HSE06@PBE predicts that As1 Ge1 P1 Pb1 (R3m) has a calculated minimum direct band gap of 1.003 eV. LDA predicts that K1 O6 Sc1 Zr2 (Amm2) (P = 16 GPa) has a calculated minimum direct band gap of 3.825 eV. GW (G0W0@PBEsol) predicts that ordered Hf0.5Zr0.25Ti0.25O2 (C222) has a calculated minimum direct band gap of 4.914 eV. HSE06 gives Ge1 Hf2 O6 (Immm) a calculated minimum direct band gap of 2.608 eV. LDA gives Al1 In2 P2 Sb1 (Imm2) (ε_[001] = +2%, uniaxial) (remark: doubtful: the gap is so narrow that the bands may be crossed or inverted) a calculated minimum direct band gap of 0.058 eV. mBJ gives ordered Al0.5Ga0.5N (P3m1) a calculated minimum direct band gap of 3.791 eV. GW (G0W0@PBE) gives Nb1 O4 Y1 (P2_1) (-3% equibiaxial strain in (001)) a calculated minimum direct band gap of 4.305 eV. Measurements on unstrained Nb1 O4 Y1 (C2/c) find a band gap of 4.1 eV (powder, absorption edge and luminescence excitation). PBEsol gives O2-LiCoO2 (-0.75% equibiaxial strain in (0001)) a calculated minimum direct band gap of 1.031 eV. HSE06@PBE gives ordered Sn0.5Si0.5O2 (I-4) a calculated minimum direct band gap of 5.171 eV. PBEsol gives wurtzite Si0.5Ge0.5 a calculated minimum direct band gap of 0.412 eV. HSE06@PBE predicts that a sheet of MoSe2 (+2.4% uniaxial strain in its plane, at right angles to a shortest lattice vector) has a calculated minimum direct band gap of 1.798 eV. PBE0@PBE gives Ta3NbO10 (Pm) (-1.2% biaxial strain in the (001) plane) a calculated minimum direct band gap of 5.303 eV. GW (G0W0@PBEsol) predicts that wurtzite GaAs (P6_3mc) has a calculated minimum direct band gap of 1.246 eV. Experimentally, GaAs (cubic, F-43m) has a band gap of 1.42 eV (direct). HSE06@PBE gives InGa3O6 (R3) (+3% biaxial strain in the (0001) plane, other dimensions held) a calculated minimum direct band gap of 3.540 eV. Experiment gives In0.5Ga1.5O3 (alloy, monoclinic beta-Ga2O3 type (dominant), C2/m) a band gap of 4.55 eV (film). PBE0 predicts that Hf3 N4 (I-43d) has a calculated minimum direct band gap of 3.698 eV. In experiments on Hf3 N4 (cubic (c-Hf3 N4), I-43d), the band gap is 1.8 eV. PW91 gives Ga5AlAs6 (P3m1) a calculated minimum direct band gap of 0.709 eV.